According to hybrid DFT (HSE06), 27R-SiC in R3m (+1.5% uniaxial strain along [1-100]) has a volume of 10.4 Å³/atom. In the lab, unstrained SiC (27-layer polytype, R3m) shows a volume of 10.34 Å³/atom (diffraction). At the hybrid DFT (HSE06) level, CuGeF6 in #2 (-0.5% (001) biaxial strain) shows a largest spin moment on one atom of 0.869 μB. At the DFT (PBEsol) level, Hf3Si in I4/mmm shows a density of states within about 0.2 eV of the Fermi level of 0.760 states/eV per atom, a mean Fermi velocity of 3.530 10⁵ m/s, a Drude plasma energy (mean over directions) of 4.215 eV, a Drude plasma energy (in the basal plane) of 4.504 eV, a Drude plasma energy (along c) of 3.566 eV and a resistivity times mean free path, ρλ (mean over directions) of 13.33 10⁻¹⁶ Ω m². At the DFT (PBEsol) level, In4AsSb3 in #25 (under biaxial strain of +2% in the (001) plane, other dimensions fixed) shows a calculated band gap of 0.00 eV. At the DFT-LDA level, 10H-ZnS in P63mc (-2.4% biaxial strain in the (0001) plane) shows a volume of 18.1 Å³/atom. In the lab, unstrained ZnS (10-layer polytype, P63mc) shows a volume of 19.76 Å³/atom (diffraction). According to DFT (PBEsol), rutile vanadium(IV) oxide in #136 has a density of states within about 0.2 eV of the Fermi level of 0.502 states/eV per atom, a spin polarisation near the Fermi level of 81.86 % and a largest spin moment on one atom of 0.860 μB. At the RS-DDH level, Al6P5As in #115 (under uniaxial strain of -0.8% in the [001] direction) shows a calculated smallest direct gap of 2.140 eV. At the DFT (r2SCAN) level, YNbSe4 in #15 shows a lattice constant a of 8.160 Å, a lattice constant b of 14.16 Å, a lattice constant c of 6.442 Å, a density of 5.525 g/cm³, a mean distance to the nearest neighbour of 2.578 Å and a β of the conventional cell of 126.5 °. According to DFT (PBEsol), Fr2CuAgTiSe4 in C222 (remark: without LO-TO splitting) has a top optical phonon of 334 cm-1. According to SCAN, Na2HfSO6 in #148 has a calculated band gap of 3.64 eV. According to rSCAN, Cs3KS2 in P-4m2 has a mean electron mass of 0.36 m_e. According to mTASK, Mn2CoAl in #99 has a density of states within about 0.2 eV of the Fermi level of 0.535 states/eV per atom, a mean Fermi velocity of 3.573 10⁵ m/s, a spin polarisation near the Fermi level of -40.05 % and a largest spin moment on one atom of 3.894 μB. According to rev-vdW-DF2, Na2GeBr4 in #65 has an energy of formation of -1.39 eV/atom. According to DFT (PBEsol), famatinite-type Cu3AsSe4 (under uniaxial strain of -0.8% in the [001] direction) has a volume of 20.9 Å³/atom. At the DFT (PBEsol) level, Ga4AlAs3Sb2 in #160 shows an energy of formation of -0.23 eV/atom. According to MGGAC, AlY4Ga3 in #123 has a density of states within about 0.2 eV of the Fermi level of 0.324 states/eV per atom. According to rVV10, Heusler MgPd2In has a volume of 17.4 Å³/atom. At the DFT-LDA level, BaSrCaRuO6 in #82 shows a net moment of 0.17 μB/atom. According to DFT (PBEsol), VNb2Pt in #131 has a density of states within about 0.2 eV of the Fermi level of 1.372 states/eV per atom, a spin polarisation near the Fermi level of 8.35 % and a largest spin moment on one atom of 0.204 μB. At the DD-RSH-CAM level, Cd3ZnSe4 in #38 shows a calculated band gap of 1.99 eV. According to DFT (r2SCAN), Nb4TaCN4 in #187 has a density of 9.403 g/cm³, a mean distance to the nearest neighbour of 2.219 Å, a lattice constant a of 2.969 Å, a lattice constant c of 14.36 Å and a mean distance from the Ta site to its 6 nearest neighbours of 2.223 Å. At the PET-OMat-S (machine-learned potential) level, MgZr3Ti2 in P4/mmm shows a bulk modulus of 71 GPa. According to hybrid DFT (HSE06), Mg3Cd2ZnO6 in Amm2 has a mean electron mass of 0.31 m_e. At the hybrid DFT (HSE06) level, Si (elemental silicon) shows a volume of 20.0 Å³/atom. In experiments on it, the volume is 20.02 Å³/atom (298 K, diffraction).